nickel disilicide (Fm-3m, No. 225), under uniaxial strain of +3% in the [110] direction, other dimensions fixed; r2SCAN meta-GGA; density of states within about 0.2 eV of the Fermi level 0.279 states/eV per atom; mean Fermi velocity 6.645 10⁵ m/s; Drude plasma energy (mean over directions) 5.450 eV; resistivity times mean free path, ρλ (mean over directions) 13.51 10⁻¹⁶ Ω m²; energy relative to the unstrained cell 8.527 meV/atom; uniaxial stress, positive in tension 7.003 GPa [observed: unstrained NiSi2 (Fm-3m): plasma energy 4.6 eV (Drude fit to optical constants)]
TaNiSi (F-43m, No. 216), +1% isotropic strain within the (001) plane; r2SCAN meta-GGA; volume 15.0 Å³ per atom
ZnAlBO4 (I-4, No. 82), -1.6% isotropic strain within the (001) plane; DFT (PBEsol); static dielectric constant 6.9
Cr3N2 (R-3m, No. 166), under uniaxial strain of -2.4% in the [1-100] direction; HSE06 hybrid DFT; volume 8.4 Å³ per atom
SrRuP (P4/nmm, No. 129), -2.4% biaxial strain in (001), no Poisson relaxation; HSE06 hybrid DFT; lowest optical phonon at the zone centre (negative if imaginary) 86.11 cm⁻¹
ordered KMgAs0.5P0.5 (P2_1/m, No. 11), superlattice period 2 + 2; r2SCAN meta-GGA; density 2.496 g/cm³; mean distance to the nearest neighbour 2.904 Å; lattice constant a 7.668 Å; lattice constant b 4.493 Å; lattice constant c 8.986 Å; β of the conventional cell 90.03 °
ordered Mg0.5Hg0.5Se (I-42d, No. 122); HISS+SOC; volume 27.3 Å³ per atom
Mg6TeS5 (Pm); r²SCAN+D3(BJ) (remark: doubtful: it includes the strain energy of another functional's geometry); energy of mixing from MgS and MgTe in the R3m structure 35.89 meV/atom
MnIr2 (Cmmm, No. 65), under uniaxial strain of +1.2% in the [010] direction; LDA (VWN); density of states within about 0.2 eV of the Fermi level 1.041 states/eV per atom; spin polarisation near the Fermi level 31.73 %; largest spin moment on one atom 2.516 μB
Zr3NiO (Cmcm, No. 63), +1.5% isotropic strain within the (010) plane; HSE06 hybrid DFT; density of states within about 0.2 eV of the Fermi level 0.467 states/eV per atom; energy relative to the unstrained cell 6.921 meV/atom; mean in-plane stress, positive in tension 4.487 GPa
SrSn2Te3 (P-3m1, No. 164); DFT (PBEsol); hole mass (harmonic mean over directions) 0.157 m_e; shear modulus (Hill average) 25.20 GPa; Young's modulus (Hill average) 63.20 GPa; elastic constant C11 73.82 GPa; elastic constant C12 19.03 GPa
TiAuInGa (Pmmm); WC (remark: doubtful: it includes the strain energy of another functional's geometry); energy of mixing from TiAuIn2 and TiAuGa2 in the P4/mmm structure 27.45 meV/atom